Simulation summary

## monoclinic K$_{2}$Co$_{2}$O$_{5}$ (space group C2/m)
r2SCAN+U results
total magnetic moment per atom: 0.00 μ_B/atom

## Nb4Os7Si6 (space group Im-3m)
DFT (PBE) results
crystallographic density D$_{x}$: 12.29 g/cm^3
decomposition energy (negative if stable): 111 meV per atom
cohesive energy E$_{c}$: 7.10 eV per atom
D(E$_{F}$): 0.54 per eV per atom

## orthorhombic Cs$_{2}$HgCl$_{4}$ (space group Ama2)
r2SCAN+rVV10 results
total magnetic moment per atom: 0.00 μ_B/atom

## monoclinic Ca$_{2}$MnTaO$_{6}$ (space group P2$_{1}$/m)
DFT (r2SCAN) results
formation energy per atom: -3.03 eV per atom

## rhombohedral LiLuSe$_{2}$ (space group R$\bar{3}$m)
r2SCAN+rVV10 results
formation energy per atom: -1.91 eV per atom

## brannerite-type MnV2O6 (space group C2/m)
r2SCAN+U results
V/N: 11.3 Å3/atom
measured: volume 11.39 Å³/atom (diffraction)

## delafossite CuRhO$_{2}$
DFT (PBE) results
crystallographic density D$_{x}$: 6.84 g/cm^3
decomposition energy (negative if stable): -19 meV per atom
cohesive energy E$_{c}$: 4.49 eV per atom

## triclinic BiNiReO$_{6}$ (space group P$\bar{1}$)
r2SCAN+U results
calculated energy gap: 2.43 eV

## tetragonal KBaAg$_{2}$Te$_{4}$ (space group P4mm)
r2SCAN+rVV10 results
V/N: 30.7 Å3/atom

## tetragonal Pd$_{5}$Cu$_{10}$Sn$_{3}$ (space group P4mm)
DFT (r2SCAN) results
V/N: 14.2 Å3/atom

## orthorhombic CsNiVF$_{6}$ (space group Imma)
r2SCAN+U results
crystallographic density D$_{x}$: 4.24 g/cm^3
decomposition energy (negative if stable): -21 meV per atom

## orthorhombic YRhP (space group Pnma)
DFT (r2SCAN) results
V/N: 17.1 Å3/atom

## tetragonal LiBeAs (space group P4/nmm)
DD-r2SCANH with spin-orbit coupling results
lowest direct band-to-band transition energy minus band gap in DD-r2SCANH: 0.34 eV

## orthorhombic NbAsO$_{4}$ (space group Pna2$_{1}$)
DFT (r2SCAN) results
V/N: 13.4 Å3/atom

## tetragonal EuRe$_{2}$Al$_{4}$ (space group I4/mmm)
DFT (r2SCAN) results
bulk modulus B$_{0}$: 153 GPa

## Ca3Zn5Ge (space group Imm2)
DFT (r2SCAN) results
decomposition energy (negative if stable): 30 meV per atom
D(E$_{F}$): 0.48 per eV per atom